{"compound": "Al₄P₂AsSb", "space_group": "Cm, #8", "system": "(010) surface plane, 4.1 Å thick layer", "method": "PBE+D3(BJ)", "ionization energy [eV]": 5.50}
{"compound": "intermetallic NbWAl₆", "space_group": "P4/mmm, #123", "method": "DFT (PBEsol)", "DOS within ~0.4 eV of EF [states/eV per atom]": 0.436, "Voigt–Reuss–Hill shear modulus [GPa]": 90.74, "VRH-averaged elastic modulus E [GPa]": 224.7, "elastic modulus C11 [GPa]": 216.5, "elastic modulus C12 [GPa]": 142.0, "elastic modulus C13 [GPa]": 70.72}
{"compound": "L12 Fe₃Pt", "space_group": "Pm-3m, #221", "system": "(111) surface plane, 8.6 Å thick layer", "method": "DFT-LDA", "DOS within ~0.2 eV of EF [states/eV per atom]": 1.323, "spin polarization P close to the Fermi level [%]": -55.71, "maximum site-projected spin moment [μB]": 2.784}
{"compound": "intermetallic AgCuAl₂", "space_group": "Pmmm, #47", "system": "neutral Ag-site vacancy, supercell size: 32 atoms", "method": "r2SCAN meta-GGA", "DOS within ~0.4 eV of EF [states/eV per atom]": 0.287}
{"compound": "Ag2InGaTe4", "space_group": "I-4", "system": "Sn substituting for Ga, 1 in 4", "method": "r2SCAN meta-GGA", "remark": "doubtful", "net spin magnetic moment per cell [μB]": 0.495, "maximum site-projected spin moment [μB]": 0.078}
{"compound": "InGaSe2", "space_group": "R3m", "system": "sheet, 2 layers", "method": "PBE+D3(BJ)", "average nearest-neighbor distance ⟨dNN⟩ [Å]": 2.571, "thickness d from the bottommost to the topmost atom [Å]": 13.27, "avg. interlayer spacing [Å]": 8.150}
{"compound": "CuAu-ordered silver indium selenide", "experiment": "AgInSe2 (I-42d): volume 27.27 Å³/atom (diffraction)", "method": "r2SCAN meta-GGA", "V/N [Å3/atom]": 28.0}
{"compound": "cesium aluminum sulfide CsAlS₂", "space_group": "Fd-3m, #227", "method": "DFT (PBE)", "ΔHf [eV atom⁻¹]": -1.08}
{"compound": "In2S3", "space_group": "R-3c", "system": "(0001) surface, 8.9 Å film", "experiment": "bulk In2S3 (β, I41/amd): band gap 2.0 eV (direct)", "method": "HSE06@PBE", "calculated band-gap energy [eV]": 2.65}
{"compound": "tetragonal Fe2As", "space_group": "P4/nmm", "system": "(100) surface, 3.7 Å film", "method": "DFT (PBE)", "average nearest-neighbor distance ⟨dNN⟩ [Å]": 2.405, "film thickness (nucleus to nucleus) [Å]": 2.733, "minimum atomic pair distance r_min [Å]": 2.350}
{"compound": "MgZnO2", "space_group": "Cm", "system": "neutral Zn interstitial, 36-atom cell", "experiment": "Mg0.5Zn0.5O (alloy): band gap 4.5 eV (film, metastable solid solution)", "method": "PBE0@PBE", "calculated max. energy gap near EF [eV]": 2.471, "calculated HOMO-LUMO energy gap ΔEHL [eV]": 1.891}
{"compound": "SnGeO₄", "space_group": "I4₁/a, #88", "system": "(001) surface plane, 8.0 Å thick layer", "method": "HSE06@PBE", "ionization energy [eV]": 9.21}